Calculated properties

r²SCAN gives Ca5Mn3Tc8O24 (R3) a largest site-resolved magnetic moment of 4.12 μB, a saturation magnetic polarisation Js of 0.38 T and an energetic preference for ferromagnetism over the lowest-lying alternative ordering of -206.5 meV per magnetic atom.
r²SCAN predicts that RbOCN (P4mm) has a V/N of 19.1 Å³/atom.
r²SCAN predicts that the lanthanum platinum arsenide LaPtAs (P63/mmc) has a V/N of 22.6 Å³/atom.
As measured, CoCrO4 (Cmcm) has a volume of 11.92 Å³/atom (diffraction). GGA-PBE gives the cobalt chromium oxide CoCrO4 (Cmcm) a V/N of 11.9 Å³/atom.